Computed values

1. Sn₂SSe₃ (P3m1, No. 156), (0001)-plane biaxial strain: +2%, cell clamped out of plane: PBE+D3(BJ) average nearest-neighbor distance 2.710 Å, shortest center-to-vertex distance in the Sn coordination polyhedron 2.652 Å, longest Sn bond length in the first coordination shell 2.744 Å
2. digallium triselenide (Ga₂Se₃) (P6₁22, No. 178), at 1.5 GPa: DFT-PBEsol cell length a 6.604 Å, c-axis length 18.75 Å, ρ_calc 5.294 g/cm^3, average nearest-neighbor distance 2.378 Å, shortest center-to-vertex distance in the Se coordination polyhedron 2.349 Å, longest Se bond length in the first coordination shell 2.484 Å
3. HZO (HfZrO₄) (P-4m2, No. 115): DFT-PBEsol cell length a 3.568 Å, c-axis length 5.163 Å, ρ_calc 8.433 g/cm^3, average nearest-neighbor distance 2.062 Å
4. zinc-blende technetium mononitride: vdW-DF2 mean atomic volume 13 Å³ per atom
5. TiTaCo3Al3 (Pmm2), at 3 GPa: DFT-PBEsol density of states within about 0.2 eV of the Fermi energy 0.909 states/eV per atom
6. In₂CuLiS₄ (I-4, No. 82): DFT-PBE ΔH_f -0.7 eV per atom
7. GeSiO₄ (Imm2, No. 44), at 7.5 GPa: HSE06@PBE calculated minimum vertical band gap 6.251 eV
8. V₃TaC₄ (Pm-3m, No. 221): DFT-r2SCAN ΔH_f -0.6 eV per atom
9. ZnMg₅O₆ (P31m, No. 157), strained +1.5% in shear between [11-20] and [0001]: DFT-PBE average nearest-neighbor distance 1.987 Å, shortest center-to-vertex distance in the Mg coordination polyhedron 1.982 Å, longest Mg bond length in the first coordination shell 2.004 Å
10. CdHg4Se5 (I-4m2): SevenNet-0+D3(BJ) (machine-learned potential) mean atomic volume 29 Å³ per atom
11. TiZr₃O₈ (Pmmm, No. 47): DFT-PBEsol (remark: doubtful) electron effective mass 1.58 m0
12. Hf3Nb3C4 (P3m1): MACE-MPA-0 (machine-learned potential) mean atomic volume 14 Å³ per atom
13. NbZr₂AlO₈ (I-4, No. 82), -3% axial strain in the [001] direction: DFT-r2SCAN mean atomic volume 10 Å³ per atom
14. Ge₂STe (Pm, No. 6), (001)-plane biaxial strain: +2%, cell clamped out of plane: DFT-PBEsol average nearest-neighbor distance 2.567 Å, shortest center-to-vertex distance in the Ge coordination polyhedron 2.427 Å, longest Ge bond length in the first coordination shell 2.553 Å
15. La2CoO4 (I4/mmm), +2.4% biaxial strain in the (001) plane: SevenNet-l3i5 (machine-learned potential) mean atomic volume 14 Å³ per atom [experiment: unstrained La2CoO4 (Cmce): volume 13.50 Å³/atom (diffraction)]
16. SnSSe (P-3m1, No. 164), +1.5% equibiaxial strain in (0001): GW (G₀W₀@PBE) calculated bandgap 1.2 eV [experiment: SnSSe (alloy, P-3m1): band gap 1.59 eV (nanostructure, diffuse reflectance)]
17. Zn2PI (P3m1): rSCAN mean atomic volume 26 Å³ per atom
18. Ti₂ZrHfN₄ (Cmmm, No. 65): DFT-r2SCAN density of states within about 0.2 eV of the Fermi energy 0.414 states/eV per atom
19. Mo₂SSe₃ (P-3m1, No. 164): r2SCAN+D3(BJ) cell length a 3.268 Å, c-axis length 25.68 Å, ρ_calc 6.446 g/cm^3, average nearest-neighbor distance 2.486 Å
20. TiBi₂PbO₆ (R3, No. 146): DFT (LDA) cell length a 5.853 Å, c-axis length 14.49 Å, ρ_calc 8.911 g/cm^3, average nearest-neighbor distance 2.076 Å
21. WMo2ReS8 (Pmm2), -0.75% uniaxial strain along [001]: PBE+D3(BJ) mean atomic volume 17 Å³ per atom
22. Sn₈AuPd (C222, No. 21), -1.5% equibiaxial strain in (100): WC (remark: doubtful) density of states within about 0.2 eV of the Fermi energy 0.420 states/eV per atom
23. brownmillerite barium indate, +1.5% axial strain in the [001] direction: MACE-MPA-0+D3(BJ) (machine-learned potential) mean atomic volume 18 Å³ per atom [experiment: unstrained Ba2In2O5 (Ima2): volume 16.97 Å³/atom (diffraction)]
24. MoN (P63/mmc), -2.4% biaxial strain in the (0001) plane: PET-OMAD-S (machine-learned potential) E_strain 22.32 meV per atom, average of the two in-plane principal stresses (tension taken as positive) -15.92 GPa